Simulation summary

Cd2 Mg1 Te4 Zn1 (Cm), shear strain of +1.5% between the [100] and [010] directions | GLLB-SC | calculated Eg^dir 1.989 eV
hafnium silicate (Ima2), under an applied pressure of 3 GPa | r2SCAN | lattice parameter a 5.588 Å | unit-cell edge length b 10.22 Å | unit-cell edge length c 7.771 Å | mass per unit volume 4.048 g/cc | average distance from each atom to its closest neighbor 1.712 Å | average distance from the Hf site to its 4 nearest neighbors 1.915 Å; vs experiment: HfSiO4 (hafnon (zircon type), I41/amd) at ambient pressure: density = 6.97 g/cm³
full-Heusler CrCo2Al, +1.5% equibiaxial strain in (111) | PBEsol | net spin moment 0.8 μB per atom; vs experiment: unstrained CrCo2Al (Fm-3m): saturation moment per atom = 0.388 μB (at 4.2 or 5 K)
Eu3 In4 Pd4 (I-43m) | MACE-MPA-0 (machine-learned potential) | formation energy -0.6 eV per atom
Bi1 Nb2 S4 Sb1 (P-3m1), -0.5% equibiaxial strain in (0001) | PBE | lattice parameter a 3.369 Å | unit-cell edge length c 17.45 Å | mass per unit volume 6.242 g/cc | average distance from each atom to its closest neighbor 2.567 Å | minimum first-shell distance around Sb 2.773 Å | largest Sb–ligand distance in the first coordination shell 2.773 Å
lithium thiogallate (P2_1), +2.4% [100] uniaxial strain | PET-OMAD-S (machine-learned potential) | mean atomic volume 20 Å³ per atom; vs experiment: unstrained LiGaS2 (Pna21): volume = 19.90 Å³/atom (diffraction)
As1 Ga3 O12 P2 (C2), ε_biax = +1.6% in the (100) plane, all other strains zero | HSE06@PBE | calculated Eg^dir 5.987 eV
Heusler MnCo2Ge | PBE | formation energy -0.2 eV per atom; vs experiment: formation enthalpy = -127 kJ/mol (give or take 0.031, at 298 K, by direct synthesis calorimetry)
CaFCl (P63/mmc), -1% biaxial strain in the (11-20) plane | PET-OMAD-S (machine-learned potential) | strain-induced change in total energy 0.753 meV/atom | mean in-plane stress σ∥ (positive = tensile) -0.729 GPa
Al2 As1 Sb1 (R3m), +3% [11-20] uniaxial strain | PBE | lattice parameter a 4.233 Å | unit-cell edge length c 20.66 Å | mass per unit volume 3.822 g/cc | average distance from each atom to its closest neighbor 2.543 Å | minimum first-shell distance around Al 2.489 Å | largest Al–ligand distance in the first coordination shell 2.691 Å
Fe1 Mn1 O8 W2 (C2/m) | PBE+U | lattice parameter a 10.64 Å | unit-cell edge length b 9.645 Å | unit-cell edge length c 7.335 Å | interaxial angle β in the conventional cell 106.6 °
Al5 As3 P2 (R3m) | PBE (remark: without LO-TO splitting) | highest-frequency Γ mode without LO–TO splitting 441 1/cm
Ag1 Cu2 In2 Ni1 (P-6m2), under an applied pressure of 3 GPa | PBE | lattice parameter a 4.493 Å | unit-cell edge length c 5.435 Å | mass per unit volume 9.146 g/cc | average distance from each atom to its closest neighbor 2.592 Å | minimum first-shell distance around Cu 2.589 Å | largest Cu–ligand distance in the first coordination shell 2.959 Å
cubic silver tantalate | PBE | mean atomic volume 13 Å³ per atom; vs experiment: AgTaO3 (R3c): volume = 12.10 Å³/atom (diffraction)
Ge1 I2 La1 Y1, 2D sheet | MS2 (remark: doubtful) | electron affinity χ 4.3 eV
Cs2 I6 Pb1 Sn1 (Pmc2_1) | PBE (remark: doubtful: it includes the strain energy of another functional's geometry) | formation energy -1.1 eV per atom
cristobalite-like boron phosphate | HSE06@PBE | calculated energy band gap 9.3 eV
Al2 Fe2 O7 Sc1 (C2/c) | r2SCAN | net spin moment 0.8 μB per atom
Pt2AuAg (Pmm2) | EAM (force field) | compression modulus 205 GPa
thallium lead iodide (Pm-3m) | PBE | formation energy -0.6 eV per atom
In2PAs (Cm), +1.6% biaxial strain in the (001) plane | PBEsol | lattice parameter a 22.33 Å | unit-cell edge length b 4.302 Å | unit-cell edge length c 7.275 Å | mass per unit volume 5.086 g/cc | average distance from each atom to its closest neighbor 2.583 Å | minimum first-shell distance around As 2.617 Å
Ge2 S1 Sn2 Te3 (Cm), +2% equibiaxial strain in (010) | PBE | mean atomic volume 30 Å³ per atom
Cd2PCl (R3m) | PBE+D3(BJ) | Hill shear modulus 7.89 GPa | modulus of elasticity (Hill average) 21.94 GPa | elastic stiffness constant C11 65.10 GPa | elastic stiffness constant C12 47.44 GPa | elastic stiffness constant C13 15.97 GPa | elastic stiffness constant C33 38.63 GPa
ZrHfO4 (P21/c), -1.5% uniaxial strain along [001] | PBEsol | largest Hf–ligand distance in the first coordination shell 2.083 Å | avg. transverse strain εT 0.544 %